DFT results

DFT (r2SCAN) predicts that La₈Zn₂Si (space group No. 12) has a principal component of the electric field gradient at the zinc site of -2.30 ×10²¹ V/m², a Zn-site field-gradient asymmetry parameter of 0.69, a modulus of the zinc nuclear quadrupole coupling e²Qq/h of 6.77 MHz, a maximum zinc nuclear quadrupole resonance (NQR) frequency of 1.88 MHz, a principal component of the electric field gradient at the silicon site of 2.48 ×10²¹ V/m² and a Si-site field-gradient asymmetry parameter of 0.51.
DFT (r2SCAN) gives NaP₅ (space group No. 62) a principal component of the electric field gradient at the sodium site of -0.73 ×10²¹ V/m², a Na-site field-gradient asymmetry parameter of 0.22, a modulus of the sodium nuclear quadrupole coupling e²Qq/h of 1.84 MHz and a maximum sodium nuclear quadrupole resonance (NQR) frequency of 0.928 MHz.
DFT (r2SCAN) gives LaF₃ (space group No. 194) a principal component of the electric field gradient at the lanthanum site of -2.35 ×10²¹ V/m², a La-site field-gradient asymmetry parameter of 0.00, a modulus of the lanthanum nuclear quadrupole coupling e²Qq/h of 11.7 MHz and a maximum lanthanum nuclear quadrupole resonance (NQR) frequency of 2.51 MHz. When LaF3 (P-3c1) is measured, the field gradient asymmetry is 0.82 (for La, by nuclear magnetic resonance, on a powder) and the quadrupole coupling is 15.9 MHz (for La, for ¹³⁹La, by nuclear magnetic resonance, on a powder).
r2SCAN+rVV10 gives YCuSnTeSe2 (space group Cmcm) a principal component of the electric field gradient at the yttrium site of 1.61 ×10²¹ V/m², an Y-site field-gradient asymmetry parameter of 0.39, a principal component of the electric field gradient at the copper site of 2.34 ×10²¹ V/m², a Cu-site field-gradient asymmetry parameter of 0.63, a modulus of the copper nuclear quadrupole coupling e²Qq/h of 12.5 MHz and a maximum copper nuclear quadrupole resonance (NQR) frequency of 6.64 MHz.
DFT (r2SCAN) gives K₂CmF₇ (space group No. 15) a principal component of the electric field gradient at the potassium site of -0.89 ×10²¹ V/m², a K-site field-gradient asymmetry parameter of 0.96, a modulus of the potassium nuclear quadrupole coupling e²Qq/h of 1.30 MHz and a maximum potassium nuclear quadrupole resonance (NQR) frequency of 0.741 MHz.
DFT (r2SCAN) predicts that Nb₂Ru₅Ir (space group No. 55) has a principal component of the electric field gradient at the niobium site of 0.49 ×10²¹ V/m², a Nb-site field-gradient asymmetry parameter of 0.23, a modulus of the niobium nuclear quadrupole coupling e²Qq/h of 3.81 MHz and a maximum niobium nuclear quadrupole resonance (NQR) frequency of 0.633 MHz.
DFT (r2SCAN) gives Sr3MgIn2 (space group P4/mmm) a principal component of the electric field gradient at the magnesium site of 0.32 ×10²¹ V/m², a Mg-site field-gradient asymmetry parameter of 0.00, a modulus of the magnesium nuclear quadrupole coupling e²Qq/h of 1.52 MHz, a maximum magnesium nuclear quadrupole resonance (NQR) frequency of 0.456 MHz, a principal component of the electric field gradient at the indium site of -1.32 ×10²¹ V/m² and an In-site field-gradient asymmetry parameter of 0.00.
DFT (r2SCAN) gives NbSi (space group No. 63) a principal component of the electric field gradient at the niobium site of -3.67 ×10²¹ V/m², a Nb-site field-gradient asymmetry parameter of 0.71, a modulus of the niobium nuclear quadrupole coupling e²Qq/h of 28.4 MHz, a maximum niobium nuclear quadrupole resonance (NQR) frequency of 4.53 MHz, a principal component of the electric field gradient at the silicon site of -0.77 ×10²¹ V/m² and a Si-site field-gradient asymmetry parameter of 0.38.
DFT (r2SCAN) predicts that Ag₂SiF₈ (space group No. 12) has a principal component of the electric field gradient at the silver site of 19.7 ×10²¹ V/m², an Ag-site field-gradient asymmetry parameter of 0.49, a principal component of the electric field gradient at the silicon site of 2.06 ×10²¹ V/m² and a Si-site field-gradient asymmetry parameter of 0.00.
DFT (r2SCAN) predicts that CoGa₄ (space group No. 166) has a principal component of the electric field gradient at the cobalt site of 0.39 ×10²¹ V/m², a Co-site field-gradient asymmetry parameter of 0.00, a modulus of the cobalt nuclear quadrupole coupling e²Qq/h of 3.95 MHz and a maximum cobalt nuclear quadrupole resonance (NQR) frequency of 0.847 MHz.
r2SCAN+U gives GdFeTeO₆ (space group No. 163) a principal component of the electric field gradient at the gadolinium site of -6.28 ×10²¹ V/m², a Gd-site field-gradient asymmetry parameter of 0.00, a modulus of the gadolinium nuclear quadrupole coupling e²Qq/h of 193 MHz, a maximum gadolinium nuclear quadrupole resonance (NQR) frequency of 96.4 MHz, a principal component of the electric field gradient at the iron site of 2.53 ×10²¹ V/m² and a Fe-site field-gradient asymmetry parameter of 0.01.
DFT (r2SCAN) predicts that Fe2ZnAl3 (space group P4/mmm) has a principal component of the electric field gradient at the iron site of 1.81 ×10²¹ V/m², a Fe-site field-gradient asymmetry parameter of 0.00, a principal component of the electric field gradient at the zinc site of -3.59 ×10²¹ V/m², a Zn-site field-gradient asymmetry parameter of 0.00, a modulus of the zinc nuclear quadrupole coupling e²Qq/h of 10.6 MHz and a maximum zinc nuclear quadrupole resonance (NQR) frequency of 3.17 MHz.
DFT (r2SCAN) gives Sc₂NiSi₂ (space group No. 127) a principal component of the electric field gradient at the scandium site of -1.90 ×10²¹ V/m², a Sc-site field-gradient asymmetry parameter of 0.02, a modulus of the scandium nuclear quadrupole coupling e²Qq/h of 10.1 MHz, a maximum scandium nuclear quadrupole resonance (NQR) frequency of 2.17 MHz, a principal component of the electric field gradient at the nickel site of -6.49 ×10²¹ V/m² and a Ni-site field-gradient asymmetry parameter of 0.00.
r2SCAN+rVV10 predicts that Cs4CeY3S8 (space group R-3m) has a principal component of the electric field gradient at the yttrium site of 2.58 ×10²¹ V/m² and an Y-site field-gradient asymmetry parameter of 0.21.
r2SCAN+rVV10 predicts that Mg₃ZnSe₄ (space group No. 215) has a principal component of the electric field gradient at the magnesium site of 0.30 ×10²¹ V/m², a Mg-site field-gradient asymmetry parameter of 0.00, a modulus of the magnesium nuclear quadrupole coupling e²Qq/h of 1.43 MHz, a maximum magnesium nuclear quadrupole resonance (NQR) frequency of 0.430 MHz, a principal component of the electric field gradient at the zinc site of 0.00 ×10²¹ V/m² and a principal component of the electric field gradient at the selenium site of 8.93 ×10²¹ V/m².
DFT (r2SCAN) gives Y₂CrAgC (space group No. 123) a principal component of the electric field gradient at the yttrium site of -14.8 ×10²¹ V/m², an Y-site field-gradient asymmetry parameter of 0.26, a principal component of the electric field gradient at the chromium site of -16.4 ×10²¹ V/m², a Cr-site field-gradient asymmetry parameter of 0.00, a modulus of the chromium nuclear quadrupole coupling e²Qq/h of 59.6 MHz and a maximum chromium nuclear quadrupole resonance (NQR) frequency of 29.8 MHz.
DFT (r2SCAN) predicts that ZrTi₂Ni₃PdAs₄ (space group No. 6) has a principal component of the electric field gradient at the zirconium site of 5.12 ×10²¹ V/m², a Zr-site field-gradient asymmetry parameter of 0.96, a modulus of the zirconium nuclear quadrupole coupling e²Qq/h of 21.8 MHz and a maximum zirconium nuclear quadrupole resonance (NQR) frequency of 5.80 MHz.
DFT (r2SCAN) gives Na₃SnSiO₄(BO₃) (space group No. 11) a principal component of the electric field gradient at the tin site of -3.46 ×10²¹ V/m², a Sn-site field-gradient asymmetry parameter of 0.10, a principal component of the electric field gradient at the silicon site of 0.60 ×10²¹ V/m², a Si-site field-gradient asymmetry parameter of 0.09, a principal component of the electric field gradient at the boron site of 2.57 ×10²¹ V/m² and a B-site field-gradient asymmetry parameter of 0.42.
DFT (r2SCAN) predicts that Ca8IrSn2 (space group C2/m) has a principal component of the electric field gradient at the tin site of -6.81 ×10²¹ V/m² and a Sn-site field-gradient asymmetry parameter of 0.91.
DFT (r2SCAN) gives SrAgSi (space group No. 119) a principal component of the electric field gradient at the silver site of 14.1 ×10²¹ V/m², an Ag-site field-gradient asymmetry parameter of 0.21, a principal component of the electric field gradient at the silicon site of 0.22 ×10²¹ V/m² and a Si-site field-gradient asymmetry parameter of 0.21.
DFT (r2SCAN) gives MnNi₄Pd (space group No. 216) a principal component of the electric field gradient at the manganese site of 0.00 ×10²¹ V/m², a principal component of the electric field gradient at the nickel site of 1.88 ×10²¹ V/m², a Ni-site field-gradient asymmetry parameter of 0.00, a modulus of the nickel nuclear quadrupole coupling e²Qq/h of 7.35 MHz, a maximum nickel nuclear quadrupole resonance (NQR) frequency of 3.67 MHz and a principal component of the electric field gradient at the palladium site of 0.00 ×10²¹ V/m².
DFT (r2SCAN) gives YZrCu2Ga2 (space group P-6m2) a principal component of the electric field gradient at the copper site of 3.76 ×10²¹ V/m², a Cu-site field-gradient asymmetry parameter of 0.00, a modulus of the copper nuclear quadrupole coupling e²Qq/h of 20.0 MHz, a maximum copper nuclear quadrupole resonance (NQR) frequency of 10.0 MHz, a principal component of the electric field gradient at the gallium site of 9.81 ×10²¹ V/m² and a Ga-site field-gradient asymmetry parameter of 0.00.
DFT (r2SCAN) predicts that HfCoAl₄ (space group No. 51) has a principal component of the electric field gradient at the hafnium site of 15.3 ×10²¹ V/m², a Hf-site field-gradient asymmetry parameter of 0.71, a modulus of the hafnium nuclear quadrupole coupling e²Qq/h of 1248 MHz, a maximum hafnium nuclear quadrupole resonance (NQR) frequency of 253 MHz, a principal component of the electric field gradient at the cobalt site of -2.70 ×10²¹ V/m² and a Co-site field-gradient asymmetry parameter of 0.16.
DFT (r2SCAN) predicts that Li₃YbSb₂ (space group No. 164) has a principal component of the electric field gradient at the antimony site of 6.27 ×10²¹ V/m², a Sb-site field-gradient asymmetry parameter of 0.01, a modulus of the antimony nuclear quadrupole coupling e²Qq/h of 82.3 MHz and a maximum antimony nuclear quadrupole resonance (NQR) frequency of 24.7 MHz.